Calculated properties

We ran AM05 on BMgPdRh₂ (P4/mmm) and found that its lowest zone-center optical phonon frequency (negative if imaginary) is 110.4 cm⁻¹. We ran GAM on Cd₂MgTe₄Zn (R3m) and found that its Debye temperature from elastic constants is 172.6 K. We ran SevenNet-0 (machine-learned potential) on indium antimonate (F4̄3m) and found that its cell volume per atom is 30.3 Å^3/atom. When Zn2GaPN4 (I-4) (+3% biaxial strain in the (001) plane) is calculated with optPBE-vdW, the elastic strain energy is 13.38 meV/atom and the average in-plane stress (tensile positive) is 6.310 GPa. When NbRuSi (P-6m2) (+3% biaxial strain in the (10-10) plane, other dimensions held) is calculated with PET-OMat-S (machine-learned potential), the lowest zone-center optical phonon frequency (negative if imaginary) is 100.7 cm⁻¹. When Ca2V2O7 (P-1) (+3% uniaxial strain along [010], other dimensions held) is calculated with PET-OMat-S (machine-learned potential), the elastic strain energy is 4.929 meV/atom and the longitudinal stress in uniaxial tension (+) or compression (−) is 3.712 GPa. When zinc blende indium monoantimonide (F4̄3m) (+2% uniaxial strain along [110]) is calculated with HSE06 hybrid DFT (remark: doubtful: the k-mesh, or the interpolation on it, may be too coarse), the cell volume per atom is 35.3 Å^3/atom. In the lab, unstrained InSb (F-43m) shows a volume of 33.85 Å³/atom (diffraction). When antiperovskite Sr3PbO (Pm-3m) (+2% biaxial strain in the (110) plane) is calculated with PBEsol+D3(BJ), the cell volume per atom is 26.6 Å^3/atom. Experimentally, unstrained Sr3PbO (Pm-3m) has a volume of 27.32 Å³/atom (diffraction). When Bi2PbSnO6 (R-3) is calculated with DFT (PBEsol), the formation energy is -1.30 eV/atom. We ran r2SCAN meta-GGA on C₄Nb₃W (P6̄m2) and found that its ρ(300 K) is 57.3 μΩ-cm. When InGa2Al (Pmmm) is calculated with r2SCAN+SOC, the DOS within ~0.2 eV of EF is 0.391 states/eV per atom and the average Fermi velocity is 10.69 10⁵ m/s. When TiNbAl (P63/mmc) (+1.2% shear strain between [11-20] and [1-100]) is calculated with r2SCAN meta-GGA (remark: without LO-TO splitting), the maximum zone-center phonon frequency (no LO-TO splitting) is 363 cm⁻¹.